Simulation summary

Q: What does revPBE give for WMoO6 (space group Cmcm, No. 63) (Cmcm order with 67% unlike pairs) (remark: doubtful: it includes the strain energy of another functional's geometry)?
A: The relative energy vs. Pmm2 ordering is 2.295 meV per atom.

Task: estimate the DFT (PBE) result for BaCaTi2O6 (space group P4/mmm, No. 123).
Answer: calculated band-gap energy 1.87 eV

Q: What does PET-OMAD-S (machine-learned potential) give for NbZrSi2O8 (space group I-4m2, No. 119) (+1.5% biaxial strain in the (110) plane)?
A: The elastic strain energy is 4.515 meV per atom and the average in-plane normal stress (+ tensile, − compressive) is 4.385 GPa.

Q: What does DFT (PBEsol) give for α-molybdenum disilicide (at 6 GPa)?
A: The atomic volume is 13.0 Å³/atom.
Experimentally, MoSi2 (I4/mmm) at ambient pressure has a volume of 13.42 Å³/atom (diffraction).

Q: What does DFT (PBE) give for CrV4TaO12 (space group Cmmm, No. 65)?
A: The DOS within ~0.4 eV of EF is 0.400 states/eV per atom, the spin polarisation of the electronic states near the Fermi level is 90.70 % and the maximum site-projected spin moment is 2.615 μ_B.

Task: estimate the DFT-LDA result for beta-TaNO.
Answer: atomic volume 10.4 Å³/atom
Measurements on it find a volume of 10.76 Å³/atom (diffraction).

Q: What does WC give for Cs2LiAsBr6 (space group P4/mmm, No. 123) (remark: doubtful)?
A: The DOS within ~0.2 eV of EF is 0.137 states/eV per atom.

Task: estimate the DFT (PBE) result for PtPdNi2Si4 (space group Pm, No. 6) (-1.2% biaxial strain in the (001) plane).
Answer: DOS within ~0.2 eV of EF 0.290 states/eV per atom, elastic strain energy 3.267 meV per atom and average in-plane normal stress (+ tensile, − compressive) -3.149 GPa